DFT results

compound; symmetry; system; experimental value; method; formation enthalpy [eV atom⁻¹]
γ-FeO₂H; Cmc2₁, no. 36; -; formation enthalpy = -549.6 kJ/mol, or -1.424 eV per atom (at 298 K, by acid-solution calorimetry); r2SCAN; -1.41
Cs2CuH3; P63/mmc; -; -; HSEsol; -0.16
Fe₄MnTa; F-43m, no. 216; -; -; r2SCAN; -0.11
Os₃Ni₂W; P2₁/m, no. 11; no spin; -; PBE; -0.05
TlRbSe₂; I4/mcm, no. 140; -; -; r2SCAN+rVV10; -0.82
MoNbN; P4/nmm, no. 129; -; -; r2SCAN; -0.90
Co₁₁Gd₃B₄; P6/mmm, no. 191; -; -; r2SCAN; -0.26
KNb3O8; Cmcm; -; -; r2SCAN+rVV10; -2.88
TiFe5Si4; I4/mmm; -; -; r2SCAN; -0.38
FeScGe; P-62m, no. 189; -; -; r2SCAN; -0.57
GaCe; Cmcm, no. 63; -; -; PBE; -0.47
NiMnAs; P4/nmm, no. 129; -; -; r2SCAN+rVV10; -0.42